At the rev-vdW-DF2 level, Rh3CuAl2 (P4/mmm) shows a density of states within about 0.4 eV of the Fermi energy of 0.589 states/eV per atom.
According to rev-vdW-DF2, the point defect Pb$_{\mathrm{Ga}}$ (site 1 of 3) in Sr$_2$PtPd$_3$Ga$_4$ (P$\bar{4}$m2, No. 115) (1 in 16) has a density of states within about 0.4 eV of the Fermi energy of 0.507 states/eV per atom.
At the DFT-LDA level, VMo$_6$ (10$\bar{1}$1) (R$\bar{3}$m, No. 166) (3.7 Å film) (remark: doubtful: it includes the strain energy of another functional's geometry) shows a surface energy γ of 3.59 J m-2.
At the GGA-PBEsol level, a (010)-oriented slab of SrMg$_5$In$_6$ (about 7 Å thick ({110} on the underlying tetragonal axes)) shows a density of states within about 0.2 eV of the Fermi energy of 0.552 states/eV per atom.
At the GGA-PBEsol level, the point defect In$_{\mathrm{Ti}}^{0}$ in TiV$_3$In$_2$C$_2$ (P3m1, No. 156) (32-atom cell, from the pure elements) shows a formation energy E$_f$ of 3.88 eV.
According to HSE, TiCo (010) (Pnma, No. 62) (6.1 Å film) has an E$_{vac}$ − E$_F$ of 4.33 eV.
At the EV93 level, Rh$_5$Ge$_2$Si (100) (Pbam, No. 55) (13.4 Å film) shows a density of states within about 0.2 eV of the Fermi energy of 0.654 states/eV per atom.
At the r²SCAN level, Hf$_3$Zn$_2$ (110) (P4/mmm, No. 123) (9.1 Å film) shows a surface energy γ of 1.90 J m-2.
According to r²SCAN, erbium oxyselenide (Er$_2$O$_2$Se) (P$\bar{3}$m1, No. 164) (remark: doubtful: the cell isn't fully relaxed) has a cell volume per atom of 16.9 Å^3/atom. Experiment gives it a volume of 16.79 Å³/atom (diffraction).
According to HSE, Cd$_3$Zn$_2$SeS$_4$ (Cm, No. 8) has a calculated E$_{gap}$ of 1.80 eV.
At the r²SCAN level, the (110) surface of Fe5PtPdNi3 (P4mm) (3.7 Å film) shows a magnetic moment of 1.88 μ_B/atom.
According to r²SCAN, Ti$_3$Ni$_4$Ge$_2$Si$_2$ (Immm, No. 71) has a cell volume per atom of 13.2 Å^3/atom.